Calculated properties

formula, symmetry, method, spin moment of Fe [μB], experiment
D03 Fe3Ga, -, BLYP, 2.43, ordered moment = 1.7 μB (for Fe)
kagome Fe3Sn2, R-3m, DFT-PBEsol, 2.07, "ordered moment = 2.02 μB (rhombohedral, for Fe, 4.2 K)"